Calculated properties

Calculations on Cd<sub>2</sub>ZnTe<sub>3</sub> (P3m1) with PBE0@PBE (remark: doubtful: differences from other cells or methods may come from unequal k-meshes, smearings or other settings) yield a computed smallest direct gap of 2.048 eV. With r2SCAN meta-GGA, we obtain for Sn4SSeTe2 (Pm) a lattice constant a of 6.501 Å, a lattice constant b of 4.191 Å, a lattice constant c of 8.956 Å, a density of 5.724 g/cm³, a mean distance to the nearest neighbour of 2.772 Å and a β of the conventional cell of 90.53 °. With PET-OMAD-S (machine-learned potential), we obtain for a sheet of HfSnSe2Te2 (+2.4% biaxial strain in its plane) an energy relative to the unstrained cell of 9.124 meV/atom and a mean in-plane stress, positive in tension of 1.319 N/m. Calculations on Ga<sub>3</sub>InAlN<sub>5</sub> (Cm) with r2SCAN meta-GGA yield a volume of 10.5 Å³ per atom. Calculations on Ti<sub>2</sub>InC MAX phase with DFT (PBEsol) yield a lattice constant a of 3.108 Å, a lattice constant c of 14.03 Å, a density of 6.296 g/cm³, a mean distance to the nearest neighbour of 2.330 Å, a shortest distance from Ti to its first shell of neighbours of 2.107 Å and a longest distance from Ti to its first shell of neighbours of 2.107 Å. Measurements on Ti2InC (P63/mmc) find a = 3.13, c = 14.06 Å (MAX phase) and a density of 6.2 g/cm³ (theoretical density from lattice parameters). Calculations on Ge<sub>2</sub>Si (Imm2) (external pressure of 4 GPa) with DFT-LDA (remark: without LO-TO splitting) yield a highest zone-center phonon frequency of 431 cm⁻¹. Calculations on Sr<sub>4</sub>Cr<sub>2</sub>InO<sub>9</sub> (Fmm2) with PBE+U yield a volume of 13.9 Å³ per atom. Calculations on InAl<sub>3</sub>N<sub>4</sub> (Cm) with PET-OMat-S+D3(BJ) (machine-learned potential) yield a volume of 11.6 Å³ per atom. Calculations on Al4PAs2Sb (Pmm2) (+3% biaxial strain in the (001) plane) with PET-OMat-S (machine-learned potential) yield a volume of 25.0 Å³ per atom. With DFT (PBEsol), we obtain for ScGa<sub>2</sub>In<sub>3</sub>N<sub>6</sub> (C2/m) (+1% [001] uniaxial strain) a computed band gap of 1.03 eV. Calculations on LiLaP<sub>2</sub>O<sub>7</sub> (I-4m2) (using the LiLaSb<sub>2</sub>O<sub>7</sub> cell parameters) with DFT-LDA (remark: doubtful) yield a density of states within about 0.4 eV of the Fermi level of 0.146 states/eV per atom. Calculations on ZrHf<sub>7</sub>Si<sub>8</sub> (Pmmm) (external pressure of 8 GPa) with r2SCAN meta-GGA yield a volume of 16.4 Å³ per atom. Calculations on Mg<sub>2</sub>ZnO<sub>3</sub> (I4/mmm) (sheared by +1.5% between the [001] and [110] axes) with HSE06@PBE yield a computed band gap of 4.32 eV. Calculations on Al<sub>4</sub>P<sub>3</sub>As (Amm2) ((001)-plane biaxial strain: -3.6%) with GFN1-xTB (tight binding) (remark: without LO-TO splitting) yield a highest zone-center phonon frequency of 407 cm⁻¹. Calculations on an ultrathin sheet of GaSbSeTe<sub>2</sub> (using the InSbSeTe<sub>2</sub> cell parameters) with HSE03 (remark: doubtful) yield an ionization potential of 5.16 eV. With r2SCAN meta-GGA, we obtain for an ultrathin sheet of tantalum(IV) sulfide (TaS<sub>2</sub>) (biaxial in-plane strain ε = +3%) a work function of 5.17 eV. With DFT (PBEsol), we obtain for cubic perovskite strontium hafnate a volume of 13.7 Å³ per atom. Calculations on defect chalcopyrite zinc indium telluride ((001)-plane biaxial strain: -0.8%) with DFT (PBE) yield an energy relative to the unstrained cell of 0.578 meV/atom and a mean in-plane stress, positive in tension of -0.321 GPa. With PBE+D3(BJ), we obtain for WMoS<sub>4</sub> (R3m) (-1.5% [1-100] uniaxial strain) a volume of 17.1 Å³ per atom. With PBE+D3(BJ), we obtain for Al4TeSeS2 (P3m1) (P3m1 configuration, 25% heteroatomic pairs) a lattice constant a of 3.725 Å, a lattice constant c of 16.16 Å, a density of 3.237 g/cm³ and a mean distance to the nearest neighbour of 2.438 Å. Calculations on calcium orthogermanate (Ca<sub>2</sub>GeO<sub>4</sub>) (P2<sub>1</sub>/c) with DFT (PBEsol) (remark: without LO-TO splitting) yield a highest zone-center phonon frequency of 787 cm⁻¹. With DFT (PBE), we obtain for YAlSi2O7 (C2) a mean electron effective mass of 0.48 electron masses. With PET-OMat-S (machine-learned potential), we obtain for Ti<sub>4</sub>CN<sub>3</sub> (Cmmm) ((010)-plane biaxial strain: +1.6%) an energy relative to the unstrained cell of 8.442 meV/atom and a mean in-plane stress, positive in tension of 8.297 GPa. With DFT (PBE), we obtain for an ultrathin sheet of WSSe (uniaxial strain ε<sub>xx</sub> = +1.5%, x ∥ shortest lattice vector) a computed smallest direct gap of 1.626 eV. Calculations on titania (TiO<sub>2</sub>) (Cmc2<sub>1</sub>) with MACE-MPA-0 (machine-learned potential) yield a volume of 24.9 Å³ per atom. Experimentally, TiO2 (P42/mnm) has a volume of 10.40 Å³/atom (diffraction). Calculations on Pt2NiSi6 (Immm) with SevenNet-l3i5 (machine-learned potential) yield a bulk modulus of 156 GPa. With PET-OMat-S (machine-learned potential), we obtain for Zn6SSe5 (C2/m) a lowest optical phonon at the zone centre (negative if imaginary) of -80.35 cm⁻¹. Calculations on LuGaAl<sub>2</sub>O<sub>6</sub> (C2/m) with optB88-vdW (remark: doubtful: it includes the strain energy of another functional's geometry) yield a formation energy of -3.14 eV per atom. With PBE0, we obtain for Cd<sub>2</sub>Hg<sub>2</sub>S<sub>3</sub>Se (P3m1) a computed band gap of 1.29 eV. Calculations on cadmium(II) oxide (CdO) (Fm-3m) with r2SCAN meta-GGA (remark: doubtful: so small a gap may close between the k-points) yield a computed band gap of 0.06 eV. Experimentally, it has an optical gap of 2.1 eV (mostly optical data, may exceed electronic gap). With PBE+D3(BJ), we obtain for Ga2TeSe (P-6m2) (-0.8% uniaxial strain along [11-20]) an energy relative to the unstrained cell of 0.471 meV/atom and a uniaxial stress, positive in tension of -0.610 GPa. Calculations on CuAu-ordered InGaSb2 (P-4m2) with PET-OMAD-S (machine-learned potential) yield a volume of 31.5 Å³ per atom.